brannerite-type zinc metavanadate in C2/m (-2.4% axial strain in the [010] direction) was studied in r2SCAN, where its m<sub>h</sub>* (harmonic average over directions) equals 1.314 m_0.
Within PBEsol, HfSnO<sub>4</sub> in Cmmm (-0.75% (001) biaxial strain) is found to have a wavenumber of the lowest-lying optical phonon at the Brillouin zone centre (negative if imaginary) of 111.3 cm-1 and an orientationally averaged electronic relative permittivity ε<sub>r</sub>,∞ of 4.515.
Within PET-MAD-S 1.6 (machine-learned potential), IrPd<sub>2</sub>NiGe<sub>2</sub> in P-4m2 (-0.8% axial strain in the [001] direction) is found to have an energy difference ΔE with respect to the unstrained lattice of 0.647 meV atom⁻¹ and a σ (uniaxial, tension positive) of -1.892 GPa.
Within PBE, ordered Sn<sub>0.5</sub>Si<sub>0.5</sub>O<sub>2</sub> in P2<sub>1</sub> (+3% (001) biaxial strain, out-of-plane dimension fixed) is found to have an electron band mass of 0.63 m_0.
PbLa<sub>2</sub>TiO<sub>6</sub> in R-3 was studied in LDA (VWN) (remark: doubtful), where its electron band mass equals 2.64 m_0.
Within PBE, ordered Hf<sub>0.2</sub>Ti<sub>0.8</sub>N in Immm (pressure: 8 GPa) is found to have a mean density of states in a window of roughly ±0.2 eV centred on E<sub>F</sub> of 0.399 states/eV per atom.
ordered In<sub>1.5</sub>Ga<sub>0.5</sub>S<sub>3</sub> in R3 was studied in PBE, where its C<sub>33</sub> equals 110.1 GPa, its C<sub>44</sub> equals 16.12 GPa, its Hill-averaged Poisson ratio equals 0.360, its longitudinal sound velocity v<sub>l</sub> (polycrystalline) equals 4.717 km/s, its v<sub>t</sub> (polycrystal) equals 2.204 km/s and its Debye temperature derived from elastic moduli equals 264.4 K.
Within PBE, gallium arsenide in F-43m (in the GaP lattice) is found to have a bulk elastic modulus of 107 GPa. In the lab, unstrained GaAs (cubic, F-43m) shows a bulk modulus of 75 GPa.
cubic perovskite yttrium orthoaluminate was studied in PBE, where its calculated energy gap equals 2.85 eV.
ordered In<sub>0.375</sub>Sc<sub>0.625</sub>N in P3m1 was studied in r2SCAN, where its m<sub>h</sub>* (harmonic average over directions) equals 0.307 m_0.
Within LDA, YCd<sub>4</sub>PO<sub>4</sub> in P4/mmm (+1.6% (001) biaxial strain) is found to have a volume per atom of 16.1 Å3/atom.
Within HSEsol, rutile tin dioxide is found to have a calculated energy gap of 2.69 eV. As measured, SnO2 (P42/mnm) has a band gap of 3.3 eV (powder, diffuse-reflectance absorption edge).
Within PET-MAD-S 1.6 (machine-learned potential), InBi in P4/nmm (remark: doubtful: it includes the strain energy of another functional's geometry) is found to have a ΔE<sub>f</sub> of 0.00 eV per atom.
ordered Cd<sub>0.75</sub>Zn<sub>0.25</sub>Se in R-3m was studied in r2SCAN, where its calculated density equals 6.808 g/cc, its mean nearest-neighbour distance equals 2.780 Å, its a-axis lattice constant equals 3.950 Å, its lattice parameter c equals 38.92 Å and its average of the 6 shortest interatomic distances from the Zn site equals 2.706 Å.
Within HSE06, a free-standing 2D crystal of WSSe (biaxially strained in plane by -1%) is found to have a calculated E<sub>g</sub>^dir of 2.333 eV.
PbCd<sub>2</sub>S<sub>3</sub> in Cmmm was studied in PBEsol, where its calculated density equals 5.997 g/cc, its mean nearest-neighbour distance equals 2.617 Å, its a-axis lattice constant equals 5.152 Å, its unit-cell edge length b equals 14.92 Å, its lattice parameter c equals 3.805 Å and its average of the 8 shortest interatomic distances from the Pb site equals 3.134 Å.